| Compound | Space group | Case | Method | Remark | Result | measured |
|---|---|---|---|---|---|---|
| (11-20)-oriented As5Ga3In2 surface | R3m | 6.2 Å thick layer | r2SCAN+D3(BJ) | doubtful: it includes the strain energy of another functional's geometry | surface energy per unit area 0.77 J/m² | - |
| Bi2Te2S | R-3m | sheet, 2 layers | LDA | - | me* 0.07 m0 | - |
| (11-20)-oriented Ga3In2Sb5 surface | R3m | 6.7 Å thick layer | PBEsol | doubtful | N(E) within ~0.2 eV of EF 0.066 states/eV per atom | - |
| Al5As3P2 | R3m | - | PBEsol | - | E_f -0.48 eV atom⁻¹ | - |
| PtS4Sn | P2/m | - | PW91 | - | directionally averaged hole effective mass (harmonic mean) 0.454 m0 | - |
| PbSnSSe | R3m | (11-20) surface, 8.4 Å film | TPSS | - | CBM depth below vacuum 3.42 eV | - |
| Mn3Ir | P63/mmc | - | vdW-DF-cx | - | N(E) within ~0.2 eV of EF 1.080 states/eV per atom | - |
| SiP | - | sheet | PBE | - | VBM depth below vacuum 5.83 eV | - |
| C2SiTa | - | thin film exposing the (11-20) face, ~10 Å thick, indexed on the ordered crystal's axes, outermost Ta replaced by Nb | PBEsol | - | WF 3.97 eV | - |
| Ba2O12PbSn4Sr | I4/mmm | - | r²SCAN | - | me* 0.23 m0 | - |
| GeSnO4 | Cmmm | - | HSE03 | - | calculated largest eigenvalue gap in the neighborhood of the Fermi level 2.725 eV; calculated HOMO-LUMO energy gap ΔEHL 2.725 eV | - |
| Li2NbO6Ta | C2 | - | PBEsol | - | length of lattice vector a 5.039 angstrom; unit cell dimension b 9.595 angstrom; cell parameter along the c axis 5.045 angstrom; ρ 5.349 g cm⁻³; average distance from each atom to its closest neighbor 1.979 angstrom; angle between the a and c axes of the conventional cell 102.4 ° | - |
| AsGa4N3 | P-43m | - | PET-MAD-S 1.6 (machine-learned potential) | - | Voigt–Reuss–Hill shear modulus 80.25 GPa; Hill-averaged Young's modulus 201.8 GPa; E_mix (ref. GaAs and GaN, both F-43m) 303.4 meV per atom; Hill-averaged Poisson ratio 0.257; empirically predicted hardness HV 12.12 GPa; longitudinal wave velocity of the polycrystalline aggregate 6.436 km/s | - |
| germanium(II) selenide | - | Tl incorporated on the Ge sublattice (TlGe) in a sheet, doped with 25% thallium | PW91 | doubtful | WF 4.36 eV | - |
| Bi2Sb4Se6Te3 | - | P incorporated on the Se sublattice (PSe) (next to 3 Sb) in a sheet, 1 in every 12 substituted | LDA | - | WF 5.82 eV | - |
| C2PSi5 | Cm | close dopant pair | PBE | - | closest separation of the P atom pair 2.308 angstrom | - |
| (11-20)-oriented CuPt-ordered AlAs2Ga surface | - | 8.0 Å thick layer | LDA | - | calculated energy gap 1.05 eV | - |
| AlBiInP | Pm | Se incorporated on the Bi sublattice (SeBi) (next to 1 Al and 3 In), 1 in every 8 substituted | r²SCAN | - | length of lattice vector a 6.194 angstrom; unit cell dimension b 4.213 angstrom; cell parameter along the c axis 8.570 angstrom; average distance from the dopant site to its 4 nearest neighbors 2.714 angstrom; ΔV_atom/V_atom -1.879 % | - |
| wurtzite CdS | P63mc | (10-10) surface, 14.6 Å film | HSE06@PBE | - | VBM depth below vacuum 6.61 eV | CdS (P63mc): ionisation energy 7.26 eV (photoemission) |
| SiO2 | - | (0001) film, about 7 Å thick | LAK | - | CBM depth below vacuum 4.66 eV | - |
| As2In3N | P3m1 | C incorporated on the N sublattice (CN), 1 in every 4 substituted | SevenNet-l3i5 (machine-learned potential) | - | substitution energy 1.32 eV | - |
| (100)-oriented Al2As3Ga surface | I-4m2 | 4.0 Å thick layer | r2SCAN+D3(BJ) | doubtful: it includes the strain energy of another functional's geometry | surface energy per unit area 0.77 J/m² | - |
| GaIn5Se6 | Cm | freestanding sheet, thickness 1 layer | HSE06@PBE | doubtful | VBM depth below vacuum 6.46 eV | - |
| cubic BaMoO3 | - | neutral antisite Ba on the Mo sublattice (BaMo), 35-atom simulation cell, with respect to the elemental phases | r²SCAN | - | formation energy 1.79 eV | - |